Simulation summary

HSE predicts that BaAlO(BO₃) (P2₁/c) has a computed band gap Eg of 6.45 eV.
r²SCAN gives TiNi₂B₄ (Immm) a computed band gap Eg of 0.00 eV.
DD-RSH-CAM with spin-orbit coupling gives orthorhombic Y₂TiO₅ a computed band gap Eg of 6.91 eV.
optB86b-vdW predicts that Ag2HgSe2 (C2/m) has a computed band gap Eg of 0.31 eV.
HSE gives Ge₄Te₃Se (R3m) a computed band gap Eg of 0.49 eV.
HSE06 with spin-orbit coupling gives Ag₂HgSiTe₂Se₂ (C2) a computed band gap Eg of 0.86 eV.
DD-RSH-CAM with spin-orbit coupling gives ilmenite NaBiO3 (R-3) a computed band gap Eg of 3.87 eV. In experiments on NaBiO3 (R-3), the band gap is 2.53 eV.
HSE predicts that MgHgZn2Se4 (I-4) has a computed band gap Eg of 1.92 eV.
r2SCAN+rVV10 predicts that PbOsO₃ (Fd3̄m) has a computed band gap Eg of 0.00 eV.
HSE gives P4S7 (P21/c) a computed band gap Eg of 3.41 eV.
DD-r2SCANH with spin-orbit coupling predicts that Cs2AgTaS4 (Fddd) has a computed band gap Eg of 4.58 eV.
DD-r2SCANH with spin-orbit coupling predicts that Cd5TeSe4 (I-4) has a computed band gap Eg of 1.65 eV. As measured, CdSe0.8Te0.2 (alloy, P63mc) has a band gap of 1.56 eV (film, optical absorption).
HSE predicts that K₃AlSe₃ (P2₁/c) has a computed band gap Eg of 3.41 eV.
r²SCAN predicts that NiSbSe (P213) has a computed band gap Eg of 0.00 eV.
r²SCAN gives Th₂Ge₃ (Immm) a computed band gap Eg of 0.00 eV.
HSE gives Rb₂Al₂Sb₂O₇ (P3̄m1) a computed band gap Eg of 4.59 eV.